Formula	Space group	Case	Theory	Remark	Result	expt.
intermetallic MgHfPd2	Fm-3m	-	GGA-PBEsol	-	volume 16.7 Å³ per atom	-
intermetallic PtIr2Cu3	P-6m2	(0001) plane strained biaxially by +2.25%	rev-vdW-DF2	-	volume 13.9 Å³ per atom	-
LiAg3I4	I-42m	+3% biaxial strain in the (001) plane, other dimensions held	HISS+SOC	-	theoretical band gap 3.16 eV	-
Be2CdS2Se2Te2Zn3	P1	-	LDA	doubtful: it includes the strain energy of another functional's geometry	formation energy -0.60 eV per atom	-
MgBeZn2S4 (magnesium beryllium zinc sulfide)	R3m	-	LAK	doubtful: it includes the strain energy of another functional's geometry	formation energy -1.23 eV per atom	-
Cl2HfI4K2	C2/m	+1.2% uniaxial deformation along [001]	r²SCAN	-	lattice constant a 12.98 Å; lattice constant b 8.189 Å; lattice constant c 8.228 Å; density 4.065 g/cm³; mean distance to the nearest neighbour 2.811 Å; shortest distance from Cl to its first shell of neighbours 2.424 Å	-
MgLi2SnSe3Te	Cm	-	GGA-PBEsol	-	shear modulus (Hill average) 11.81 GPa; Young's modulus (Hill average) 31.55 GPa; Poisson's ratio (Hill average) 0.336; longitudinal speed of sound in a polycrystal 3.428 km/s; transverse speed of sound in a polycrystal 1.705 km/s	-
SrCa2F6 (strontium calcium fluoride)	P-31m	(0001) biaxial strain, ε_∥ = +1.6%, ε_⊥ = 0	PET-OMat-S (machine-learned potential)	-	energy relative to the unstrained cell 3.807 meV/atom; mean in-plane stress, positive in tension 2.103 GPa	-
TiWInC (titanium tungsten indium carbide)	P6_3mc	-	TM	-	volume 14.4 Å³ per atom	-
Li2Ba2ZrSe5 (lithium barium zirconium selenide)	C2/m	-	LDA	doubtful: it includes the strain energy of another functional's geometry	formation energy -1.63 eV per atom	-
MgVO3 (magnesium vanadium oxide)	Cmcm	-	r²SCAN	-	volume 13.9 Å³ per atom	MgVO3 (Cmmm): volume 13.88 Å³/atom (diffraction)
Li2TeIBr5	Cm	-2% uniaxial strain along [100]	HSE06+D3	-	theoretical smallest direct gap 2.860 eV; energy relative to the unstrained cell 1.239 meV/atom; uniaxial stress, positive in tension -0.662 GPa	-
Mg2Al2S3Te2	P-3m1	at 1.5 GPa	HSE06+D3	-	lattice constant a 3.892 Å; lattice constant c 15.74 Å; density 3.651 g/cm³; mean distance to the nearest neighbour 2.404 Å; shortest distance from Te to its first shell of neighbours 2.601 Å; longest distance from Te to its first shell of neighbours 2.601 Å	-
La4O (lanthanum oxide)	Pm-3m	(110) plane strained biaxially by -1.6%	TM	-	density of states within about 0.2 eV of the Fermi level 1.071 states/eV per atom; energy relative to the unstrained cell 5.439 meV/atom; mean in-plane stress, positive in tension -1.814 GPa	-
intermetallic RhCu	P4/mmm	-	r²SCAN	-	magnetic moment 0.50 μB per atom	-
Cl5N2P	P1	-	DD-RSH-CAM	-	theoretical smallest direct gap 6.286 eV	-
Cd2ZnSe2Te	I-4m2	-	r²SCAN	-	lattice constant a 4.318 Å; lattice constant c 18.42 Å; density 5.569 g/cm³; mean distance to the nearest neighbour 2.606 Å	-
PbCl2	P21/m	+1% biaxial strain in the (100) plane	r²SCAN	-	volume 30.1 Å³ per atom	unstrained PbCl2 (Pnma): volume 25.91 Å³/atom (diffraction)
LuNbO4 (lutetium niobate)	P2/c	-	optB86b-vdW	doubtful: it includes the strain energy of another functional's geometry	formation energy -3.28 eV per atom	-
HfS2Se4Zr2	P3m1	(0001) plane strained biaxially by -1.5%	PET-OMAD-S+D3(BJ) (machine-learned potential)	-	energy relative to the unstrained cell 4.102 meV/atom; mean in-plane stress, positive in tension -2.027 GPa	-
LiCo2Si (lithium cobalt silicide)	Fm-3m	-	GGA-PBEsol	without LO-TO splitting	highest zone-center phonon 554 cm⁻¹	-
rutile molybdenum dioxide	P4_2/mnm	-	PBEsol+DMFT	-	largest lasting moment of a d shell in the paramagnet 1.628 μB; largest instantaneous moment of a d shell 2.120 μB	-
CrB	Pnma	-	GGA-PBEsol	-	lowest optical phonon at the zone centre (negative if imaginary) 215.7 cm⁻¹	-
LuYO3	P2/m	-	r²SCAN	-	static dielectric constant 19.9	-
intermetallic Ti4WGa3	P4/mmm	-	GGA-PBEsol	-	density of states within about 0.2 eV of the Fermi level 0.697 states/eV per atom; elastic constant C11 164.7 GPa; elastic constant C12 167.1 GPa; elastic constant C13 113.8 GPa; elastic constant C33 204.6 GPa; elastic constant C44 84.40 GPa	-
CN2Nb4	I-4m2	-	GGA-PBEsol	-	bulk modulus 290 GPa	-
SiSn	P-6m2	(0001) biaxial strain, ε_∥ = +2%, ε_⊥ = 0	HSE	-	theoretical smallest direct gap 0.459 eV	-
BaMnGe (barium manganese germanide)	P4/nmm	(100) plane strained biaxially by -3%	GGA-PBEsol	-	magnetic moment 0.75 μB per atom	-
Nb5Si (niobium silicide)	Cmmm	lattice fixed to that of Nb5Ga	GGA-PBEsol	without LO-TO splitting	highest zone-center phonon 279 cm⁻¹	-
BaAu2SnS4 (barium gold tin sulfide)	I222	-	GGA-PBEsol	-	bulk modulus 32 GPa	-
BaCa2ZnO4 (barium calcium zinc oxide)	Cmmm	-	rigid-ion Morse (force field)	-	bulk modulus 103 GPa	-
Fe4HfSi3 (iron hafnium silicide)	P4/mmm	(001) plane strained biaxially by -1%	HSE	-	energy relative to the unstrained cell 3.908 meV/atom; mean in-plane stress, positive in tension -5.676 GPa	-